Formula; Space group; System; Functional; Remark; Result; observed
hcp Y; P63/mmc; at 1.5 GPa; AM05; -; "density of states within about 0.2 eV of the Fermi level 1.913 states/eV per atom; mean Fermi velocity 2.671 10⁵ m/s"; -
Hf1 N3 Nb1 V1; No. 107; -; PBE+rVV10L; -; density of states within about 0.2 eV of the Fermi level 0.546 states/eV per atom; -
fcc Au; -; -; GGA-PBE; -; "density of states within about 0.2 eV of the Fermi level 0.285 states/eV per atom; mean Fermi velocity 13.66 10⁵ m/s; Drude plasma energy (mean over directions) 8.821 eV; resistivity times mean free path, ρλ (mean over directions) 8.781 10⁻¹⁶ Ω m²"; plasma energy 9.03 eV (Drude fit by eye to infrared optical constants)
fluorite-type LuH₂; No. 225; -; r2SCAN meta-GGA; -; "density of states within about 0.2 eV of the Fermi level 0.181 states/eV per atom; mean Fermi velocity 7.697 10⁵ m/s; Drude plasma energy (mean over directions) 5.266 eV; resistivity times mean free path, ρλ (mean over directions) 13.94 10⁻¹⁶ Ω m²"; -
O2 Ru1; No. 136; at 6 GPa; r2SCAN meta-GGA; -; "density of states within about 0.2 eV of the Fermi level 0.465 states/eV per atom; Drude plasma energy (mean over directions) 3.506 eV; Drude plasma energy (in the basal plane) 3.575 eV; Drude plasma energy (along c) 3.362 eV; resistivity times mean free path, ρλ (mean over directions) 13.79 10⁻¹⁶ Ω m²; resistivity times mean free path, ρλ (in the basal plane) 13.33 10⁻¹⁶ Ω m²"; "O2 Ru1 (P42/mnm): plasma energy 3.16 eV (in the basal plane, for light polarised along a, at 10 K and at room temperature, from optical reflectivity, on a single crystal); O2 Ru1 (P42/mnm) at ambient pressure: plasma energy 5.22 eV (Drude term of Drude-Lorentz fit, bulk)"
rock-salt ZrC; No. 225; -; AM05; -; "density of states within about 0.2 eV of the Fermi level 0.154 states/eV per atom; mean Fermi velocity 5.583 10⁵ m/s; Drude plasma energy (mean over directions) 3.183 eV; resistivity times mean free path, ρλ (mean over directions) 31.30 10⁻¹⁶ Ω m²"; -
D022 NbAl₃; -; -; rev-vdW-DF2; -; density of states within about 0.2 eV of the Fermi level 0.132 states/eV per atom; -
NaZnSb; P4/nmm; at 1 GPa; PBE+D3(BJ); doubtful: the cell isn't fully relaxed; density of states within about 0.2 eV of the Fermi level 0.079 states/eV per atom; -